First-principles data

compound; space group; case; method; remark; result; experiment
monoclinic Co4 Cu5 Ni1; Cm, #8; -; EAM (force field); -; "arithmetic mean of the Voigt and Reuss shear moduli 61.40 GPa; Young's modulus (Voigt–Reuss–Hill average) 160.1 GPa; Poisson's ratio (Voigt–Reuss–Hill average) 0.303; isotropic aggregate VP 4.961 km s⁻¹; isotropic aggregate VS 2.635 km s⁻¹; θD from elastic constants 388.4 K"; -
triclinic As2 Sb1 Sn4; P1, #1; -; PET-OMat-S (machine-learned potential); doubtful: it relaxed to a cell whose proportions differ from the given one's by over 8%; cell volume per atom 31.8 Å3/atom; -
tetragonal Al4 Mn1; I4/m, #87; -; PBEsol; -; magnetic moment per atom 0.26 μ_B/atom; -
orthorhombic O7 Ta1 Y3; Cmcm, #63; -; r2SCAN; -; cell volume per atom 13.2 Å3/atom; O7 Ta1 Y3 (C2221): volume = 13.17 Å³/atom (diffraction)
cubic Mo1 Ta2 Ti1; F4̄3m, #216; -; PBEsol; -; lowest optical phonon frequency at Γ (imaginary shown as negative) 136.2 cm-1; -
orthorhombic Au1 Y1 Zn1; Pnma, #62; -; PBEsol; -; B0 98 GPa; -
trigonal MgSb₂O₆ (magnesium antimonate); P3̄1m, #162; -; vdW-DF2; -; cell volume per atom 12.5 Å3/atom; MgSb2O6 (P42/mnm): volume = 10.97 Å³/atom (diffraction)
trigonal Rh3 Sb1 Zn2; P3̄m1, #164; under uniaxial strain of -2.4% in the [112̄0] direction, other dimensions fixed; PET-MAD-S 1.6 (machine-learned potential); -; "energy difference ΔE with respect to the unstrained lattice 7.024 meV per atom; uniaxial stress σ (positive in tension) -6.756 GPa"; -